{"compound": "WInOBr4", "space_group": "C2/m, #12", "method": "rev-vdW-DF2", "average volume per atom [Å3/atom]": 25.8}
{"compound": "C2Cl4N3P", "space_group": "Cmcm, #63", "method": "LDA", "average volume per atom [Å3/atom]": 17.7}
{"compound": "MnPt3Ni4", "space_group": "P4/mmm, #123", "system": "under biaxial strain of +1% in the (001) plane", "method": "PET-OMat-S (machine-learned potential)", "remark": "not the ground state", "average volume per atom [Å3/atom]": 13.1}
{"compound": "Nb4W5", "space_group": "I4/mmm, #139", "system": "ε_[110] = +1.2%, uniaxial", "method": "r²SCAN", "average volume per atom [Å3/atom]": 16.7}
{"compound": "Ti3W3Al2C4", "space_group": "P3m1, #156", "system": "ε_[0001] = +0.8%, uniaxial", "method": "PBEsol", "average volume per atom [Å3/atom]": 12.1}
{"compound": "MgAl2Se4", "space_group": "Ima2, #46", "system": "C2 ordering", "method": "BEEF-vdW", "average volume per atom [Å3/atom]": 26.0}
{"compound": "Cs2InBiI6", "space_group": "R3, #146", "method": "HSE06", "average volume per atom [Å3/atom]": 50.2}
{"compound": "ZrRhPdPt", "space_group": "Pmmm", "method": "TPSS", "average volume per atom [Å3/atom]": 15.8}
{"compound": "Ti3SiO", "space_group": "Pm-3m, #221", "method": "PBEsol", "average volume per atom [Å3/atom]": 13.0}
{"compound": "NbPt3", "space_group": "Pm-3m", "system": "-1.5% uniaxial strain along [001]", "method": "PBEsol", "average volume per atom [Å3/atom]": 15.3, "measured": "unstrained NbPt3 (P21/m): volume = 15.35 Å³/atom (diffraction)"}
{"compound": "PbHg2STe2", "space_group": "Imm2", "method": "r²SCAN", "average volume per atom [Å3/atom]": 35.6}
{"compound": "InPd6Te", "space_group": "P4/mmm, #123", "system": "ε_[110] = +1%, uniaxial", "method": "r²SCAN", "average volume per atom [Å3/atom]": 16.3}
{"compound": "V3Se4", "space_group": "P-1", "system": "+1.5% uniaxial strain along [001]", "method": "PET-OMat-S (machine-learned potential)", "average volume per atom [Å3/atom]": 18.2, "measured": "unstrained V3Se4 (C2/m): volume = 18.24 Å³/atom (diffraction)"}
{"compound": "In5GaP6", "space_group": "P3m1", "system": "-1% biaxial strain in the (0001) plane", "method": "GFN1-xTB (tight binding)", "average volume per atom [Å3/atom]": 25.4}
{"compound": "Al6N5P", "space_group": "R3, #146", "method": "r²SCAN", "average volume per atom [Å3/atom]": 11.7}
{"compound": "Ta8Si", "space_group": "I4/mmm, #139", "method": "MACE-MPA-0 (machine-learned potential)", "average volume per atom [Å3/atom]": 17.6}
{"compound": "Mg2Cd2ZnS5", "space_group": "Imm2", "method": "PBEsol", "average volume per atom [Å3/atom]": 22.7}
{"compound": "Ga8Se5S3", "space_group": "P3m1", "system": "+1% biaxial strain in the (0001) plane", "method": "PBEsol+D3(BJ)", "average volume per atom [Å3/atom]": 22.5}
{"compound": "Zr3PtNiAgAl3", "space_group": "P-62m, #189", "method": "r²SCAN", "average volume per atom [Å3/atom]": 17.5}
{"compound": "Ti7Ni", "space_group": "Im-3m, #229", "method": "PBEsol", "average volume per atom [Å3/atom]": 15.5}
{"compound": "Zr2WTi2C5", "space_group": "R-3m, #166", "system": "pressure: 4 GPa", "method": "HSE12s", "average volume per atom [Å3/atom]": 10.9}
{"compound": "Ga5NP2As2", "space_group": "R3m, #160", "method": "PET-OMAD-S (machine-learned potential)", "average volume per atom [Å3/atom]": 19.3}
{"compound": "Zr3TaGa2", "space_group": "P-3m1", "method": "SG4", "average volume per atom [Å3/atom]": 18.6}
{"compound": "NbMoSeTe3", "space_group": "P-6m2, #187", "system": "ε_[1-100] = -1.5%, uniaxial", "method": "BEEF-vdW", "average volume per atom [Å3/atom]": 26.1}